Computed values

When Ag3TiSe4 (P-43m) is calculated with DFT (r2SCAN), the mean atomic volume is 30.0 Å³ per atom.
When orthorhombic Cs2PaF6 (Cmcm) is calculated with r²SCAN+rVV10, the mean atomic volume is 19.4 Å³ per atom.
When tetragonal Cd2SiS4 (I-4) is calculated with hybrid DFT (HSE06), the mean atomic volume is 23.6 Å³ per atom.
When orthorhombic NGO (Pnma) is calculated with DFT (r2SCAN), the mean atomic volume is 11.6 Å³ per atom. As measured, it has a volume of 11.44 Å³/atom (diffraction).
We ran DFT (r2SCAN) on rhombohedral CsMgH3 (R-3m) and found that its mean atomic volume is 16.6 Å³ per atom.
When rhombohedral MgHgO2 (R-3m) is calculated with HSEsol, the mean atomic volume is 13.0 Å³ per atom.
When orthorhombic AgCd2InSe4 (Pmn21) is calculated with r²SCAN+rVV10, the mean atomic volume is 28.0 Å³ per atom.
When rhombohedral Li2HfWO6 (R3) is calculated with DFT-PBEsol, the mean atomic volume is 10.6 Å³ per atom.
We ran r²SCAN+rVV10 on Sr2YNbO6 (P21/c) and found that its mean atomic volume is 14.0 Å³ per atom. In the lab, it shows a volume of 14.05 Å³/atom (293 K, diffraction).
When orthorhombic ScAsO3 (Pnma) is calculated with hybrid DFT (HSE06), the mean atomic volume is 11.9 Å³ per atom.
We ran r²SCAN+rVV10 on rhombohedral GaSb2Te4 (R-3m) and found that its mean atomic volume is 30.3 Å³ per atom.
When orthorhombic ZnBe2Te3 (Imm2) is calculated with r²SCAN+rVV10, the mean atomic volume is 24.2 Å³ per atom.
We ran HSE06+D3 on monoclinic Ag2HgGeTe2S2 (C2) and found that its mean atomic volume is 25.7 Å³ per atom.
We ran DFT (r2SCAN) on orthorhombic barium antimonate (Cmcm) and found that its mean atomic volume is 13.4 Å³ per atom. In the lab, BaSb2O6 (P-31m) shows a volume of 15.59 Å³/atom (294 K, diffraction).
When hexagonal HfTi3B8 (P6/mmm) is calculated with DFT (r2SCAN), the mean atomic volume is 8.9 Å³ per atom.
When LaCu6Ag6 (Immm) is calculated with DFT (r2SCAN), the mean atomic volume is 16.0 Å³ per atom.
When Sr2CuTeO6 (I4/m) is calculated with r²SCAN+U, the mean atomic volume is 12.6 Å³ per atom. Experimentally, it has a volume of 12.49 Å³/atom (diffraction).
When orthorhombic Sc2InO (Cmcm) is calculated with DFT (r2SCAN), the mean atomic volume is 17.5 Å³ per atom.
We ran DFT (r2SCAN) on hexagonal Laves phase NbCr2 and found that its mean atomic volume is 13.8 Å³ per atom. Measurements on NbCr2 (Fd-3m) find a volume of 14.13 Å³/atom (diffraction).
When triclinic Sn3WO6 (P1) is calculated with DFT (r2SCAN), the mean atomic volume is 15.9 Å³ per atom.
When trigonal CaSc2Te3 (P-3m1) is calculated with r²SCAN+rVV10, the mean atomic volume is 27.2 Å³ per atom.
We ran DFT (r2SCAN) on 6H-perovskite Ba3MgSb2O9 and found that its mean atomic volume is 14.3 Å³ per atom. Experiment gives it a volume of 14.21 Å³/atom (diffraction).
We ran DFT (r2SCAN) on BaCu9Ge4 (I4/mcm) and found that its mean atomic volume is 14.7 Å³ per atom. In experiments on it, the volume is 14.91 Å³/atom (diffraction).
When cubic Ca8N5 (F-43m) is calculated with DFT (r2SCAN), the mean atomic volume is 20.4 Å³ per atom.